{"formula": "tetragonal ordered Mg0.5Zn0.5PbAs2", "sg": "I-4", "xc": "PET-OMat-S (machine-learned potential)", "V/N [Å^3/atom]": 28.9}
{"formula": "cubic GaN", "measured": "GaN (P63mc): volume = 11.52 Å³/atom (diffraction)", "xc": "PBEsol+D3(BJ)", "V/N [Å^3/atom]": 11.2}
{"formula": "CuCd2AlS4", "sg": "I-4", "xc": "AM05", "V/N [Å^3/atom]": 21.3}
{"formula": "trigonal Sc2O2S", "sg": "P-3m1", "case": "-1.5% strain applied along the [0001] axis", "measured": "unstrained Sc2O2S (P63/mmc): volume = 13.43 Å³/atom (diffraction)", "xc": "PET-OMat-S+D3(BJ) (machine-learned potential)", "V/N [Å^3/atom]": 13.3}
{"formula": "monoclinic Bi3Ba6IBr2", "sg": "C2/m", "xc": "PBEsol", "V/N [Å^3/atom]": 42.5}
{"formula": "tetragonal PtTiO4", "sg": "I41md", "xc": "SevenNet-l3i5 (machine-learned potential)", "V/N [Å^3/atom]": 11.1}
{"formula": "rhombohedral Li4AgNBr2", "sg": "R-3m", "xc": "PBEsol+D3(BJ)", "V/N [Å^3/atom]": 15.4}
{"formula": "chalcopyrite InCuSe2", "case": "+1.6% strain applied along the [110] axis", "measured": "unstrained InCuSe2 (I-42d): volume = 24.29 Å³/atom (diffraction)", "xc": "PBEsol", "V/N [Å^3/atom]": 24.2}
{"formula": "cubic IrRuTiMg", "sg": "F-43m", "xc": "r2SCAN+rVV10", "V/N [Å^3/atom]": 14.5}
{"formula": "Ti3Ga", "sg": "Pm-3n", "measured": "Ti3Ga (P63/mmc): volume = 16.54 Å³/atom (diffraction)", "xc": "HSE06", "V/N [Å^3/atom]": 16.2}
{"formula": "tetragonal MoNaLiO4", "sg": "I-4", "xc": "SevenNet-0 (machine-learned potential)", "V/N [Å^3/atom]": 16.8}
{"formula": "monoclinic KH2I", "sg": "P21/m", "xc": "rVV10", "V/N [Å^3/atom]": 27.0}
{"formula": "orthorhombic RuSi", "sg": "Pnma", "xc": "HSE06", "V/N [Å^3/atom]": 13.2}
{"formula": "cubic La4N3", "sg": "Pm-3m", "xc": "r2SCAN", "V/N [Å^3/atom]": 21.0}
{"formula": "orthorhombic ordered Mg0.5Zn0.5Se", "sg": "Pmc21", "xc": "PBEsol", "V/N [Å^3/atom]": 24.2}
{"formula": "cubic SnCdF6", "sg": "Fm-3m", "measured": "SnCdF6 (R-3): volume = 15.06 Å³/atom (diffraction)", "xc": "MS1", "V/N [Å^3/atom]": 18.7}